Computed values

* RbNa₄CuO₂Se [P4/mmm, no. 123], on the lattice of KNa4CuO2Se: r²SCAN+D3(BJ) frequency of the lowest Γ-point optical mode (negative values denote imaginary frequencies) 62.21 cm^-1, average electronic part of the relative permittivity 3.423, direction-averaged n(0) 1.850, extraordinary minus ordinary refractive index 0.024
* CuAlTe₂ [I-42d, no. 122]: r2SCAN meta-GGA frequency of the lowest Γ-point optical mode (negative values denote imaginary frequencies) 61.21 cm^-1, mean phonon thermal conductivity κph at a temperature of 300 K 10.14 W/m·K, lattice thermal conductivity perpendicular to the c axis at 300 K 10.13 W/m·K, lattice thermal conductivity κL along c at 300 K 10.17 W/m·K, average lattice thermal conductivity of the isotopically pure crystal at 300 K 10.40 W/m·K [expt.: thermal conductivity 0.032 W/(cm K) (chalcopyrite), thermal conductivity 5.6 W/(m K) (300 K, less the electrons' part)]
* L10 VPt: r2SCAN meta-GGA frequency of the lowest Γ-point optical mode (negative values denote imaginary frequencies) 171.8 cm^-1
* Ca₂SF₂ [P-3m1, no. 164]: HSEsol frequency of the lowest Γ-point optical mode (negative values denote imaginary frequencies) 160.3 cm^-1
* MgZn₂Sc₂O₆ [R3m, no. 160]: SevenNet-l3i5 (machine-learned potential) frequency of the lowest Γ-point optical mode (negative values denote imaginary frequencies) 69.76 cm^-1
* Sr₂HgP₂ [I4/mmm, no. 139]: r2SCAN meta-GGA frequency of the lowest Γ-point optical mode (negative values denote imaginary frequencies) 49.42 cm^-1
* TiCu₂Ir [Pmm2, no. 25]: MACE-MPA-0 (machine-learned potential) frequency of the lowest Γ-point optical mode (negative values denote imaginary frequencies) 99.19 cm^-1
* Sr₄Au₄As₃P [Imm2, no. 44]: HSE06 hybrid DFT frequency of the lowest Γ-point optical mode (negative values denote imaginary frequencies) 24.67 cm^-1
* CuBC₄N₄ [P-43m, no. 215], +2.4% biaxial strain in the (111) plane, other dimensions held: N12 frequency of the lowest Γ-point optical mode (negative values denote imaginary frequencies) 109.3 cm^-1, average electronic part of the relative permittivity 2.834, direction-averaged n(0) 1.683, extraordinary minus ordinary refractive index -0.006
* Zr₂Ir₃Cd₂ [R-3m, no. 166]: HSE06 hybrid DFT frequency of the lowest Γ-point optical mode (negative values denote imaginary frequencies) 75.88 cm^-1
* cubic BP, +4.5% shear strain between [110] and [001]: DFT (PBEsol) frequency of the lowest Γ-point optical mode (negative values denote imaginary frequencies) 785.9 cm^-1
* LaTe2 [C2/m], +0.75% uniaxial strain along [100]: DFT (PBEsol) frequency of the lowest Γ-point optical mode (negative values denote imaginary frequencies) 39.14 cm^-1